At the DFT-r2SCAN level, Cu2SmLiP2 (P-3m1, No. 164) shows an average volume per atom of 15.3 A^3/atom.

At the DFT-r2SCAN level, strontium metaborate (P21/c, No. 14) shows an average volume per atom of 10.1 A^3/atom. In the lab, SrB2O4 (Pbcn) shows a volume of 12.26 Å³/atom (293 K, diffraction).

At the r2SCAN+rVV10 level, silver hexachlororhenate(IV) (R-3, No. 148) shows an average volume per atom of 22.5 A^3/atom. Experimentally, it has a volume of 23.19 Å³/atom (293 K, diffraction).

At the DFT-r2SCAN level, Ge3Se2S (C2/m, No. 12) shows an average volume per atom of 21.4 A^3/atom.

According to DFT-r2SCAN, TaO(AsO4) (Pnma) has an average volume per atom of 15.8 A^3/atom.

According to DFT-r2SCAN, Zn2Yb (Imma, No. 74) has an average volume per atom of 19.6 A^3/atom. As measured, it has a volume of 21.13 Å³/atom (diffraction).

At the r2SCAN+rVV10 level, nickel hexathiohypodiphosphate (C2/m, No. 12) shows an average volume per atom of 18.5 A^3/atom.

At the DFT-r2SCAN level, Cr2GaRbO8 (C2/m, No. 12) shows an average volume per atom of 15.6 A^3/atom.

According to DFT-r2SCAN, Ru3LaBa4O12 (C2/m, No. 12) has an average volume per atom of 15.2 A^3/atom.

According to r2SCAN+U, Cs2MnF5 (P4/mmm) has an average volume per atom of 21.7 A^3/atom.

At the r2SCAN+rVV10 level, 1T-platinum(IV) selenide (P-3m1, No. 164) shows an average volume per atom of 21.2 A^3/atom. Experiment gives PtSe2 (P-3m1) a volume of 20.18 Å³/atom (diffraction).

At the DFT-r2SCAN level, Sc2AsSe (P63/mmc) shows an average volume per atom of 20.6 A^3/atom.

At the DFT-r2SCAN level, sillimanite-type lithium zinc fluorosulphate shows an average volume per atom of 10.8 A^3/atom.

At the DFT-r2SCAN level, AgGeF5 (C2/c, No. 15) shows an average volume per atom of 14.9 A^3/atom.

At the DFT-r2SCAN level, Ta2Sr6O11 (P1, No. 1) shows an average volume per atom of 15.4 A^3/atom.

At the DFT-r2SCAN level, CuK2P4O12 (Cc, No. 9) shows an average volume per atom of 13.7 A^3/atom. As measured, it has a volume of 13.70 Å³/atom (diffraction).